{"formula": "α-CuInSe2", "xc": "HSE06+D3", "V/N [Å³ per atom]": 24, "measured": "volume = 24.24 Å³/atom (diffraction)"}
{"formula": "Sb2O3", "sg": "Fd-3m", "xc": "BLYP", "a-axis length [Å]": 12.200, "measured": "a = 11.152 Å (senarmontite, cubic, 299 K)"}
{"formula": "rock-salt LiBr", "sg": "Fm-3m, No. 225", "xc": "B3LYP", "calculated minimum direct band gap [eV]": 6.43, "measured": "band gap = 7.6 eV (NaCl structure)"}
{"formula": "elpasolite Cs2AgInCl6", "case": "geometry from r2SCAN plus rVV10 nonlocal correlation", "xc": "DD-r²SCANH with spin-orbit coupling", "calculated minimum direct band gap [eV]": 3.79}
{"formula": "magnetite (Fe3O4)", "sg": "Fd-3m", "xc": "PBE+D3", "remark": "D3 may have made this false", "a-axis length [Å]": 8.338, "measured": "a = 8.397 Å (magnetite (spinel))"}
{"formula": "NiNb2O6", "sg": "Pbcn", "case": "on the r2SCAN+U structure", "xc": "PBE0", "calculated band gap [eV]": 4.9, "measured": "band gap = 2.2 eV (columbite-type orthorhombic)"}
{"formula": "rock-salt EuS", "xc": "AM05", "c33 [GPa]": 156, "c44 [GPa]": 30.1, "c66 [GPa]": 30.1, "measured": "C44 = 27 GPa (ultrasonic velocity)"}
{"formula": "phenakite-type Li2MoO4", "xc": "B3LYP", "calculated band gap [eV]": 6.3}
{"formula": "rock-salt AgBr", "xc": "AM05", "compressional wave velocity vp [km/s]": 2.97, "transverse sound velocity [km/s]": 1.20, "Debye temperature [K]": 141, "measured": "longitudinal speed of sound = 2.9 km/s, Debye temperature = 144 K"}
{"formula": "B2 NiAl", "sg": "Pm-3m, No. 221", "xc": "revTPSS", "a-axis length [Å]": 2.861, "measured": "a = 2.88 Å"}
{"formula": "tetragonal BaMoO4", "xc": "r2SCAN", "remark": "the highest polar mode's", "zone-center TO phonon frequency [cm^-1]": 816}
{"formula": "V5Ge3", "sg": "I4/mcm, No. 140", "xc": "MS2", "remark": "in its own antiferromagnetic order", "net magnetic moment μ [μB per atom]": 0.0}